Calculated properties

## rhombohedral FeV(BO<sub>3</sub>)<sub>2</sub> (space group R-3), start: HSE06
spin-polarised G₀W₀@HSE06 (with r2SCAN+U's spin-orbit coupling added) results
SOC-corrected G₀W₀ bandgap (HSE06 starting point): 3.12 eV
splitting between majority- and minority-spin CBMs (HSE06-based G0W0, SOC included): 1.94 eV
E(lowest empty d) − E<sub>CBM</sub> (G₀W₀/HSE06 + SOC): 0.00 eV

## tetragonal Mn<sub>7</sub>Ir<sub>4</sub>Pt (space group P-4m2)
r2SCAN meta-GGA results
formation enthalpy: -0.45 eV atom⁻¹

## monoclinic La<sub>2</sub>PNSe<sub>4</sub> (space group P2<sub>1</sub>)
r2SCAN+rVV10 results
average volume per atom: 23.6 A^3/atom

## chalcopyrite copper aluminum diselenide (space group I-42d)
HSE06 hybrid DFT results
computed E<sub>g</sub>: 2.33 eV
measured: band gap 2.67 eV (chalcopyrite, 298 K)

## cubic BaSrAlRuO<sub>6</sub> (space group F-43m), (100) facet
r2SCAN meta-GGA results
remark: may be polar
surface formation energy: 1.31 J/m2

## orthorhombic Ni<sub>2</sub>HfO<sub>5</sub> (space group Pbam)
HSE06 hybrid DFT results
average volume per atom: 9.7 A^3/atom

## tetragonal manganese molybdate (space group P-42<sub>1</sub>m)
r2SCAN+U results
formation enthalpy: -2.02 eV atom⁻¹
measured: MnMoO4 (C2/m): formation enthalpy -284.8 kcal/mol, or -2.058 eV/atom (298 K, solution calorimetry)

## cubic ScMg<sub>3</sub>Pd<sub>4</sub>BiTe<sub>3</sub> (space group P-43m)
r2SCAN+rVV10 results
modulus of rigidity: 31 GPa
Young modulus: 83 GPa

## rhombohedral La<sub>2</sub>FeAlO<sub>6</sub> (space group R-3)
the RPA on the spins' coupling (on r2SCAN+U's orbitals) results
RPA energy difference ΔE = E(AFM) − E(FM): -9 meV per magnetic atom

## Al2Se3 (space group P2/m)
r2SCAN+rVV10 results
average volume per atom: 28.5 A^3/atom
measured: Al2Se3 (Cc): volume 24.63 Å³/atom (diffraction)

## tetragonal Co<sub>3</sub>Ga<sub>4</sub> (space group P4/mmm), (201) facet
r2SCAN meta-GGA results
E<sub>vac</sub> − E<sub>F</sub>: 4.75 eV

## hexagonal MnRhGe (space group P6<sub>3</sub>/mmc), (0001) facet
r2SCAN meta-GGA results
surface formation energy: 1.13 J/m2